First-principles data

Compound, Space group, System, Functional, Remark, Magnetic moment [μB/atom], experiment
CoRu, "P-3m1, No. 164", in the CoFe lattice, DFT-LDA, -, 0.46, -
Ti4CrN4, I4/m, +3.6% biaxial strain in the (001) plane, r²SCAN, -, 0.27, -
I3Ni3Sb, "Pm, No. 6", in the Zn3SbI3 lattice, r²SCAN, -, 0.55, -
Al2FeSr, "Cmcm, No. 63", -, HSE, not the ground state, 0.71, -
Ag3ReSc3Se8, "R-3m, No. 166", -, r²SCAN, -, 0.20, -
KTe2Ti, "R3m, No. 160", in the KZrTe2 lattice, r²SCAN, -, 0.25, -
UAuSb2, P4/nmm, +3% biaxial strain in the (001) plane, HSEsol, -, 0.00, "unstrained UAuSb2 (P4/nmm): saturation moment per atom 0.2 μB (1.9 K, spontaneous magnetization)"
CdCoNi2, "P4/mmm, No. 123", -, DFT-LDA, -, 0.62, -